Computed values

Within DFT-PBEsol, TiRuPt (#194) is found to have a lowest q = 0 optical phonon frequency ν$_{opt}$ (minus sign if imaginary) of 77.88 1/cm, a basal-plane ρ$_{e}$-ph at 300 K of 40.67 μΩ-cm, a c-axis resistivity due to electron-phonon scattering at 300 K of 21.40 μΩ-cm, an e-ph coupling constant of 0.473 and an electron mean free path (EMFP) at 300 K of 4.900 nm. BaAl$_{2}$Zn$_{2}$ (#139) was studied in TM, where its E$_{form}$ equals -0.19 eV atom⁻¹. Be$_{2}$Pb$_{2}$PAs$_{3}$ (#5) was studied in HISS, where its calculated band gap equals 0.70 eV. TiNb2Cr (P4/mmm) was studied in MACE-MPA-0 (machine-learned potential) (remark: doubtful: the cell is unstable against strain in DFT), where its elastic stiffness constant C$_{44}$ equals 1.69 GPa, its VRH Poisson's ratio equals 0.446, its longitudinal wave velocity of the polycrystalline aggregate equals 4.898 km/s, its v$_{t}$ (polycrystal) equals 1.536 km/s and its elastic Debye temperature θ$_{D}$ equals 205.3 K. Within DFT-PBEsol, Cs$_{2}$Li$_{4}$BiSb (#25) is found to have a G$_{Hill}$ of 9.86 GPa, a VRH Young's modulus of 24.55 GPa, a maximum zone-centre vibrational frequency of the computational cell of 386.6 1/cm, an energy of mixing ΔE$_{mix}$ (reference states: CsLi$_{2}$Sb and CsLi$_{2}$Bi, both in space group Pmmn) of 0.770 meV atom⁻¹, a VRH Poisson's ratio of 0.244 and a longitudinal wave velocity of the polycrystalline aggregate of 2.665 km/s. Within r²SCAN+D3(BJ)-ATM, BaBi$_{2}$B$_{2}$O$_{7}$ (#155) is found to have a maximum zone-centre vibrational frequency of the computational cell of 918.3 1/cm. Within mBEEF, SrPdF6 (Fm-3m) is found to have an E$_{form}$ of -2.58 eV atom⁻¹. Sn7GeAs8Se8 (P2) (at 1 GPa) was studied in rVV10, where its lowest q = 0 optical phonon frequency ν$_{opt}$ (minus sign if imaginary) equals 21.99 1/cm. InGaB$_{2}$Sb$_{4}$ (#38) was studied in hybrid DFT (HSE06), where its volume per atom equals 24.3 Å³/atom. NaCu$_{3}$O$_{2}$ (#3) was studied in N12, where its conduction-band effective mass equals 1.18 m0. SnGeO$_{2}$ (#99) (-4.5% biaxial strain in the (001) plane) was studied in HSE12, where its calculated E$_{g}$ (direct) equals 2.989 eV. Ag$_{2}$VPO$_{6}$ (#12) (at 6 GPa) was studied in r²SCAN-L, where its calculated band gap equals 1.77 eV. Pt2Ge (P63/mmc) (on the lattice of Ni2Ge) was studied in hybrid DFT (HSE06), where its lowest q = 0 optical phonon frequency ν$_{opt}$ (minus sign if imaginary) equals 87.40 1/cm. Y$_{3}$PtNi$_{2}$ (#123) was studied in optB88-vdW (remark: doubtful: it includes the strain energy of another functional's geometry), where its E$_{form}$ equals -0.74 eV atom⁻¹. In$_{4}$NAs$_{3}$ (#38) (-2.25% biaxial strain in the (001) plane) was studied in MACE-MPA-0 (machine-learned potential), where its elastic strain energy equals 4.822 meV atom⁻¹ and its mean biaxial stress (tension positive) equals -1.369 GPa. Cu$_{3}$TaS$_{3}$Te (#160) was studied in BEEF-vdW (remark: without LO-TO splitting), where its highest optical phonon frequency at Γ equals 399 1/cm. Within DFT (r2SCAN), Ti$_{4}$CdC$_{2}$P (#187) is found to have a ρ(300 K) of 29.0 μΩ-cm. In$_{2}$GaSb$_{3}$ (#156) was studied in HSE12, where its calculated band gap equals 0.39 eV. CuC$_{2}$N$_{3}$ (#63) (-2% biaxial strain in the (001) plane) was studied in HSE06+D3, where its a-axis length equals 3.506 Å, its length of lattice vector b equals 6.095 Å, its calculated density equals 2.564 g/cc, its avg. NN distance r$_{NN}$ equals 1.290 Å, its smallest first-neighbour distance of nitrogen equals 1.163 Å and its first-shell N bond distance (max.) equals 1.279 Å. When CuC2N3 (Cmcm) is measured, a = 3.563, b = 6.111, c = 15.259 Å (293 K, powder X-ray diffraction, on the paper's own axes). CaIr2SiGe (I4mm) (+2% biaxial strain in the (100) plane, other dimensions held) was studied in hybrid DFT (HSE06) (remark: without LO-TO splitting), where its highest optical phonon frequency at Γ equals 383 1/cm. Within HSE12s+SOC, Cu$_{2}$ZnHfS$_{4}$ (#121) (-0.8% biaxial strain in the (001) plane) is found to have a calculated E$_{g}$ (direct) of 2.546 eV. LaNiO3 (Imma) (+1.5% shear strain between [010] and [001]) was studied in DFT (r2SCAN) (remark: without LO-TO splitting), where its highest optical phonon frequency at Γ equals 606 1/cm. Within hybrid DFT (HSE06), Pd$_{2}$Si$_{3}$ (#194) (on the lattice of Ni2Si3) is found to have a calculated band gap of 0.00 eV. KLi$_{2}$LaP$_{2}$ (#164) was studied in DFT-PBEsol, where its bulk modulus K equals 35 GPa.